First-principles data

DFT-LDA run on monoclinic Ge5C3 in Cm, (001)-plane biaxial strain: +2% finished: volume = 14.1 Å³ per atom
PBE0 run on rhombohedral KBrCl2 in R-3m finished: volume = 30.1 Å³ per atom
r2SCAN+D3(BJ) run on monoclinic Ag2HfBr4Cl2 in C2/m finished: volume = 27.7 Å³ per atom
GGA-PBEsol run on rock-salt MgTe finished: volume = 25.8 Å³ per atom; vs measured: MgTe (P63mc): volume 32.42 Å³/atom (diffraction)
HSE run on Cu5InAl4 in P4/mmm finished: volume = 14.3 Å³ per atom
r²SCAN run on In3Al2NP4 in Imm2 finished: volume = 20.9 Å³ per atom
MACE-MPA-0 (machine-learned potential) run on tetragonal CoPt4Zn in P4/mmm finished: volume = 14.6 Å³ per atom
GGA-PBEsol run on tetragonal BaZnSi2N4 in I-4 finished: volume = 12.6 Å³ per atom
r²SCAN run on rhombohedral VFeF6 in R-3 finished: volume = 12.6 Å³ per atom
DFT-LDA run on triclinic Au5Sn in P-1 finished: volume = 17.4 Å³ per atom; vs measured: Au5Sn (R32): volume 17.88 Å³/atom (diffraction)
HSE run on orthorhombic ScInZnSe3 in Cmcm, (010)-plane biaxial strain: +2% finished: volume = 25.8 Å³ per atom
PET-OMAD-S (machine-learned potential) run on orthorhombic YLu3Zr2P6 in Amm2, (010)-plane biaxial strain: -0.75% finished: volume = 19.3 Å³ per atom
HSE06+D3(BJ) run on W2MoS6 in Cm finished: volume = 16.7 Å³ per atom
SevenNet-l3i5+D3(BJ) (machine-learned potential) run on AgCN in P6mm finished: volume = 17.4 Å³ per atom
optB88-vdW run on rhombohedral Zn5Se2Te3 in R3m finished: volume = 26.9 Å³ per atom
r²SCAN run on MgZn2PBr3 in Pm finished: volume = 27.2 Å³ per atom